Computed values

With r2SCAN, we obtain for Co_Cd in CdIn₂O₄ [I4₁/amd, #141] (1 in every 4 substituted) a cell length a of 6.458 Å, a c-axis lattice parameter of 9.140 Å, an average distance from the impurity site to the 4 nearest atoms of 2.056 Å and a relative change in mean atomic volume of -2.106 %.

With r2SCAN, we obtain for RhGe₄ [P3₁21, #152] a cell length a of 6.217 Å and a c-axis lattice parameter of 7.829 Å. Experiment gives it a = 6.194, c = 7.803 Å (300 K, X-ray diffraction).

Calculations on Ge substituting for Ga in Ga2Al4AsSb5 [Pmm2] (1 in 8) with r2SCAN yield a cell length a of 4.304 Å, a b of 12.99 Å, a c-axis lattice parameter of 6.072 Å, an average distance from the impurity site to the 4 nearest atoms of 2.674 Å and a relative change in mean atomic volume of 0.590 %.

Calculations on Ga_Cu in CaCu₂O₃ [Pmmn, #59] (1 in every 16 substituted) with r2SCAN yield a cell length a of 4.162 Å, a b of 9.881 Å, a c-axis lattice parameter of 3.545 Å, an average distance from the impurity site to the 4 nearest atoms of 1.938 Å and a relative change in mean atomic volume of -0.489 %.

With HSE06, we obtain for Sc₂CF₂ MXene a cell length a of 3.275 Å, a c-axis lattice parameter of 7.163 Å, a crystal density of 3.493 g/cc, a mean nearest-neighbour distance of 2.212 Å and an average distance between Sc and its 6 nearest neighbours of 2.234 Å.

With r2SCAN, we obtain for Rh substituting for Au in Au3Cu [Pm-3m] (1 in 24) a cell length a of 3.999 Å, an average distance from the impurity site to the 12 nearest atoms of 2.785 Å and a relative change in mean atomic volume of -0.931 %.

Calculations on RuCu3Al8 [Pm-3m] with r2SCAN yield a cell length a of 5.778 Å.

With r2SCAN, we obtain for Ag substituting for Al in rhombohedral LaAlO3 [R-3c] (1 in 8) a cell length a of 5.443 Å, a c-axis lattice parameter of 13.21 Å, an average distance from the impurity site to the 6 nearest atoms of 2.091 Å and a relative change in mean atomic volume of 3.597 %.

With r2SCAN, we obtain for Mn substituting for Zn in zinc-blende ZnSe [F-43m] (1 in 16) a cell length a of 5.679 Å, an average distance from the impurity site to the 4 nearest atoms of 2.519 Å and a relative change in mean atomic volume of 0.699 %.

Calculations on La₂RhSe [R3̄m, #166] with r2SCAN yield a cell length a of 4.183 Å, a c-axis lattice parameter of 22.00 Å, a crystal density of 6.870 g/cc, a mean nearest-neighbour distance of 2.981 Å and a shortest interatomic distance of 2.927 Å.

Calculations on Ti3SiN2 [P63/mmc] with r2SCAN yield a cell length a of 2.971 Å and a c-axis lattice parameter of 17.75 Å.

Calculations on Rh substituting for Ir in LaIr2CoAl4 [R-3m] (1 in 8) with r2SCAN yield a cell length a of 4.167 Å, a c-axis lattice parameter of 27.00 Å, an average distance from the impurity site to the 7 nearest atoms of 2.524 Å and a relative change in mean atomic volume of -0.013 %.

Calculations on Mg₆PtGa₂ [P6̄2m, #189] with r2SCAN yield a cell length a of 7.702 Å, a c-axis lattice parameter of 3.360 Å, a crystal density of 4.622 g/cc, a mean nearest-neighbour distance of 2.781 Å and a shortest interatomic distance of 2.649 Å.

Calculations on Bi substituting for Pt in B20 PtAl [P213] (1 in 16) with r2SCAN yield a cell length a of 4.941 Å, an average distance from the impurity site to the 7 nearest atoms of 2.874 Å and a relative change in mean atomic volume of 3.924 %.

With r2SCAN, we obtain for CoPtCuAl₅ [P4mm, #99] a cell length a of 2.860 Å, a c-axis lattice parameter of 13.51 Å, a crystal density of 6.803 g/cc, a mean nearest-neighbour distance of 2.582 Å and a shortest interatomic distance of 2.432 Å.

With r2SCAN, we obtain for C_B in HfV₂B₆ [P3̄1m, #162] (1 in every 18 substituted) a cell length a of 5.226 Å, a c-axis lattice parameter of 3.235 Å, an average distance from the impurity site to the 3 nearest atoms of 1.686 Å and a relative change in mean atomic volume of -0.391 %.

With HSE06, we obtain for B_C in a sheet of LiCN₄H₂O (1 in every 4 substituted) a cell length a of 3.504 Å, a b of 7.343 Å, a vertical distance between the top and bottom atoms of 6.879 Å, an average distance from the impurity site to the 3 nearest atoms of 1.482 Å and a per-atom area change ΔA/A0 of 0.714 %.

Calculations on Pd_Ni (next to 2 Au and 10 Ni) in Ni₈Au [I4/mmm, #139] (Pd doping level: 4.17%) with r2SCAN yield a cell length a of 7.617 Å, a c-axis lattice parameter of 3.581 Å, an average distance from the impurity site to the 12 nearest atoms of 2.585 Å and a relative change in mean atomic volume of 1.776 %.

Calculations on Ge_Pb in LiZrRhPb [F4̄3m, #216] (1 in every 8 substituted) with r2SCAN yield a cell length a of 6.488 Å, an average distance from the impurity site to the 8 nearest atoms of 2.712 Å and a relative change in mean atomic volume of -1.628 %.

Calculations on Sb_Al (site 2 of 2) in SrAl₄O₇ [C2/c, #15] (1 in every 16 substituted) with HSE06 yield a cell length a of 13.26 Å, a b of 9.082 Å, a c-axis lattice parameter of 5.525 Å, an average distance from the impurity site to the 4 nearest atoms of 2.045 Å and a relative change in mean atomic volume of 1.516 %.

With r2SCAN, we obtain for α-V2O5 [Pmmn] a cell length a of 3.549 Å, a b of 11.59 Å and a c-axis lattice parameter of 4.272 Å. In the lab, V2O5 (Pmmn) shows a = 11.51, c = 4.37 Å (single crystal, on the paper's own axes).

Calculations on Pb_Ta (next to 4 N and 2 O) in gamma-TaNO (1 in every 16 substituted) with HSE06 yield a cell length a of 13.17 Å, a b of 3.843 Å, a c-axis lattice parameter of 6.761 Å, an average distance from the impurity site to the 6 nearest atoms of 2.262 Å and a relative change in mean atomic volume of 1.681 %.

Calculations on Mn substituting for Si in HfNi2Si2 [I4/mmm] (1 in 10) with r2SCAN yield a cell length a of 3.729 Å, a c-axis lattice parameter of 9.698 Å, an average distance from the impurity site to the 5 nearest atoms of 2.328 Å and a relative change in mean atomic volume of 1.040 %.

With r2SCAN, we obtain for Ge_Pb in Sr₄HgPb₂ [R3̄m, #166] (1 in every 8 substituted) a cell length a of 5.686 Å, a c-axis lattice parameter of 27.84 Å, an average distance from the impurity site to the 8 nearest atoms of 3.387 Å and a relative change in mean atomic volume of -1.635 %.